Experimentally, KCoO2 (tetragonal, P4/nmm) has a density of 3.65 g/cm³ (powder, directly measured, not X-ray density).
Q: What does HSE06 give for KCoO2 [I-42d]?
A: The computed smallest direct gap is 2.81 eV, the density is 3.59 g/cc and the energy relative to competing phases is 16 meV/atom.

Experimentally, Ag3PS4 (Pmn21) has a band gap of 2.43 eV (powder, diffuse reflectance).
Task: estimate the r²SCANh result for Ag3PS4 [I-43m].
Answer: computed smallest direct gap 2.49 eV, density 5.11 g/cc and energy relative to competing phases 98 meV/atom

Task: estimate the HSE06 result for CsLiCdSe2 [I-4m2].
Answer: computed smallest direct gap 2.62 eV

Task: estimate the HSE06 result for La2SeS2 [Pnma].
Answer: computed smallest direct gap 1.41 eV, density 5.38 g/cc and energy relative to competing phases -5 meV/atom